Calculated properties

| formula | space group | case | measured | method | remark | result |
|---|---|---|---|---|---|---|
| Co$_{2}$NiSi$_{6}$ | #164 | - | - | PBE | - | lattice parameter a 3.791 Å; c lattice constant 9.349 Å; density ρ 4.925 g/cm^3; nearest-neighbor distance averaged over all atoms 2.304 Å |
| ScInGaN$_{3}$ | #156 | uniaxial strain ε = +2.25% along [1$\bar{1}$00] | - | GW (G₀W₀@PBE) | - | calculated band-gap energy 1.19 eV |
| Sn$_{3}$S$_{4}$Se$_{2}$ | - | isolated sheet, +1.5% in-plane uniaxial strain perpendicular to the shortest lattice vector | - | PBE+D3(BJ) | - | VBM depth below vacuum 6.11 eV |
| KGaSe$_{2}$ | #122 | +2.4% isotropic strain within the (001) plane | - | r2SCAN | - | calculated band-gap energy 2.07 eV |
| ordered Ta$_{0.5}$Nb$_{0.5}$N | #187 | +1.8% shear deformation between [1$\bar{1}$00] and [0001] | - | PET-OMAD-S (machine-learned potential) | - | energy difference ΔE with respect to the unstrained lattice 1.977 meV atom⁻¹; shear stress 3.477 GPa |
| Ru$_{3}$O$_{4}$ | #227 | using the Fe$_{3}$O$_{4}$ cell parameters | - | PBEsol | - | mean density of states in a window of roughly ±0.4 eV centred on E$_{F}$ 0.969 states/eV per atom; spin polarization P close to the Fermi level -10.24 %; largest atomic spin magnetic moment 0.354 μB |
| SrCa$_{3}$Hg$_{2}$Sn$_{2}$ | #115 | uniaxial strain ε = -1.5% along [001] | - | PBE | doubtful | energy difference ΔE with respect to the unstrained lattice 1.379 meV atom⁻¹ |
| ordered Hf$_{0.75}$Zr$_{0.25}$O$_{2}$ | #115 | - | - | HSE06@PBE | - | calculated direct band gap 6.464 eV |
| SiSn | I-4m2 | - | - | PBE | - | mean atomic volume 22.0 Å^3/atom |
| Cu$_{2}$CdPb | #225 | - | - | PBEsol | - | elastic tensor component C$_{44}$ 0.51 GPa; Poisson's ratio (Hill) 0.495; speed of sound (longitudinal, polycrystalline) 2.800 km/s; shear sound speed (polycrystalline) 0.264 km/s; Debye temperature from elastic constants 34.51 K |
| IrO2 | Pa-3 | +2% biaxial strain in the (111) plane | - | PET-OMat-S (machine-learned potential) | - | lowest zone-center optical phonon frequency (negative if imaginary) 176.9 1/cm |
| HfZr$_{2}$Nb$_{2}$N$_{5}$ | #71 | - | - | PBEsol | - | lattice parameter a 3.148 Å; unit-cell parameter b 4.477 Å; c lattice constant 15.85 Å; density ρ 9.171 g/cm^3; nearest-neighbor distance averaged over all atoms 2.215 Å; min. Nb–1NN distance 2.197 Å |
| VN (vanadium mononitride) | #186 | using the AlN cell parameters | - | optB88-vdW | - | mean density of states in a window of roughly ±0.2 eV centred on E$_{F}$ 0.878 states/eV per atom; average band velocity magnitude at E$_{F}$ 3.006 10⁵ m/s |
| ordered Mg$_{0.5}$Zn$_{0.5}$O | #123 | - | - | PBE | - | hole eff. mass (directional harmonic avg.) 0.742 mₑ |
| rutile TiO2 | P42/mnm | +2.25% biaxial strain in the (001) plane, other dimensions held | - | GFN1-xTB (tight binding) | - | lowest zone-center optical phonon frequency (negative if imaginary) -191.7 1/cm |
| MgCd$_{2}$SSe$_{2}$ | #44 | -2.4% isotropic strain within the (001) plane | - | PET-OMAD-S (machine-learned potential) | - | lowest zone-center optical phonon frequency (negative if imaginary) 38.05 1/cm |
| Sr2ZrMnO6 | P4/mmm | - | - | SevenNet-0 (machine-learned potential) | not the ground state; without LO-TO splitting | highest-frequency Γ mode without LO–TO splitting 599 1/cm |
| Ir$_{3}$NiGe$_{2}$Si$_{2}$ | #6 | - | - | PET-OMat-S (machine-learned potential) | - | mean atomic volume 14.8 Å^3/atom |
| AlB$_{3}$N$_{4}$ | #25 | pressurized to 3 GPa | - | PBE0@PBE | - | calculated band-gap energy 4.25 eV |
| NbTi$_{3}$Si$_{2}$Ge$_{2}$ | #6 | +3% isotropic strain within the (001) plane | - | LDA | - | calculated band-gap energy 0.00 eV |
| w-BN | P63mc | at 8 GPa | BN (F-43m) at ambient pressure: volume = 5.91 Å³/atom (diffraction) | PBE | - | mean atomic volume 5.8 Å^3/atom |
| orthorhombic-I hafnia | #61 | +1.6% isotropic strain within the (100) plane | unstrained HfO2 (phase not stated): band gap = 5.9 eV | HSE06@PBE | - | calculated band-gap energy 5.85 eV |
| Ca$_{2}$CuFe$_{2}$P$_{4}$ | #72 | - | - | PBE | - | formation energy -0.73 eV per atom |
| Cs$_{2}$Pb$_{2}$Cl$_{3}$Br$_{3}$ | #115 | pressurized to 2 GPa | - | PBEsol | - | mean atomic volume 35.4 Å^3/atom |
| anti-Ruddlesden-Popper Sr4P2O | I4/mmm | +1.5% biaxial strain in the (001) plane | unstrained Sr4P2O (I4/mmm): a = 4.794 Å | PBE | - | lattice parameter a 4.897 Å; c lattice constant 15.91 Å; density ρ 3.729 g/cm^3; nearest-neighbor distance averaged over all atoms 2.710 Å; min. P–1NN distance 3.018 Å; longest P–neighbour distance in the first coordination sphere 3.524 Å |
| InScO3 | C2/m | - | - | HSE06 | - | calculated direct band gap 4.604 eV |
| Sn$_{2}$CdZnO$_{4}$ | #123 | - | - | MACE-MPA-0 (machine-learned potential) | - | polycrystalline shear modulus in the Voigt-Reuss-Hill approximation 18.86 GPa; Hill Young's modulus E$_{H}$ 53.30 GPa; elastic tensor component C$_{11}$ 133.2 GPa; elastic tensor component C$_{12}$ 83.97 GPa; elastic tensor component C$_{13}$ 89.07 GPa; elastic tensor component C$_{33}$ 133.5 GPa |
| HfTiTa$_{2}$Nb$_{2}$C$_{6}$ | #156 | uniaxial strain ε = -1.2% along [0001] | - | LDA | - | mean density of states in a window of roughly ±0.4 eV centred on E$_{F}$ 0.303 states/eV per atom; energy difference ΔE with respect to the unstrained lattice 2.250 meV atom⁻¹; stress along the uniaxial loading direction (positive for tension) -5.671 GPa |
| cubic perovskite BZO | - | - | optical gap = 4.76 eV (assuming an indirect gap, at an unstated temperature, from a Tauc plot of transmission, on a single crystal) | HSE06@PBE | - | calculated band-gap energy 4.97 eV |
| Sc2InN3 | I4/mmm | -1.5% biaxial strain in the (001) plane | - | PET-MAD-S 1.6 (machine-learned potential) | without LO-TO splitting | highest-frequency Γ mode without LO–TO splitting 568 1/cm |
| Co$_{3}$Ni$_{3}$Sn$_{4}$S$_{4}$ | #8 | +0.8% isotropic strain within the (001) plane | - | PET-OMat-S (machine-learned potential) | - | mean atomic volume 16.3 Å^3/atom |
| SnGeSeTe | #160 | - | - | PBEsol | - | formation energy -0.26 eV per atom |